{"formula": "low-temperature 4H-strontium manganese trioxide", "case": "(001)-plane biaxial strain: -1.5%", "experiment": "unstrained SrMnO3 (P63/mmc): volume 11.64 Å³/atom (diffraction)", "xc": "DFT-PBEsol", "remark": "not the ground state", "average volume per atom [Å3/atom]": 11.3}
{"formula": "AuAgTe4", "sg": "P2/c", "case": "+1.5% uniaxial strain along [010]", "xc": "DFT (r2SCAN)", "lowest ω_opt(Γ) (< 0 if imaginary) [cm^-1]": 41.68}
{"formula": "In₂SbAs", "sg": "#115", "xc": "DFT-PBE", "mass per unit volume [g/cm³]": 5.399, "mean distance to the closest neighbouring atom [Å]": 2.743, "lattice parameter along the a axis [Å]": 4.526, "c-axis length [Å]": 6.400, "mean distance d_avg of the 4 nearest atoms from the Sb site [Å]": 2.833}
{"formula": "MoAg", "sg": "Cmmm", "case": "+1.6% biaxial strain in the (001) plane", "xc": "TPSS", "average volume per atom [Å3/atom]": 16.3}
{"formula": "NiAs-type nickel monotelluride", "sg": "#194", "xc": "DFT (LDA)", "theoretical band gap [eV]": 0.00}
{"formula": "AgInClBr", "sg": "#38", "xc": "rev-vdW-DF2", "average volume per atom [Å3/atom]": 28.1}
{"formula": "YLuSc₈Ga₂N₁₂", "sg": "#12", "xc": "DFT-PBEsol", "formation energy from the elements [eV atom⁻¹]": -1.64}
{"formula": "Cd₅HgSe₂Te₄", "sg": "#156", "xc": "PET-MAD-S 1.6 (machine-learned potential)", "bulk elastic modulus [GPa]": 40}
{"formula": "HfZrS₄", "sg": "#59", "xc": "DFT-PBEsol", "mass per unit volume [g/cm³]": 5.552, "mean distance to the closest neighbouring atom [Å]": 2.524, "lattice parameter along the a axis [Å]": 4.347, "lattice constant b [Å]": 4.347, "c-axis length [Å]": 12.60, "mean distance d_avg of the 2 nearest atoms from the S site [Å]": 2.524}
{"formula": "SnZrWSe6", "sg": "P3m1", "case": "at 6 GPa", "xc": "PBE+rVV10L", "N(E) within ~0.2 eV of E_F [states/eV per atom]": 0.246}
{"formula": "CdHgO₂", "sg": "#123", "experiment": "CdHgO2 (C2/m): volume 15.04 Å³/atom (diffraction)", "xc": "MACE-MPA-0 (machine-learned potential)", "average volume per atom [Å3/atom]": 14.4}
{"formula": "anti-Ruddlesden-Popper Sr₄Sb₂O", "sg": "#139", "case": "shear strain of +4.5% between the [100] and [001] directions", "xc": "DFT-PBEsol", "mean distance to the closest neighbouring atom [Å]": 2.830, "minimum distance from O to its nearest neighbors [Å]": 2.469, "distance from O to its farthest first-shell neighbor [Å]": 2.470}
{"formula": "HfSnS₂Se₂", "case": "2D slab, uniaxial ΔL/L_0 = -2% along the in-plane direction orthogonal to a shortest lattice vector", "xc": "DFT (r2SCAN)", "E_strain [meV atom⁻¹]": 3.266, "in-plane uniaxial stress (+ tensile, − compressive) [N/m]": -1.259}
{"formula": "Ti5Nb2N7", "sg": "C2/m", "case": "C2/m order with 33% unlike pairs", "xc": "MS2", "remark": "doubtful: it includes the strain energy of another functional's geometry", "relative energy taking the C2/m atomic ordering with 48% unlike-species pairs as zero [meV atom⁻¹]": -1.097}
{"formula": "hexagonal erbium disilicide", "case": "-2% [0001] uniaxial strain", "xc": "DFT-PBEsol", "average volume per atom [Å3/atom]": 17.5}
{"formula": "Fe₂PdNi", "sg": "#25", "xc": "PET-OMat-S (machine-learned potential)", "formation energy from the elements [eV atom⁻¹]": 0.00}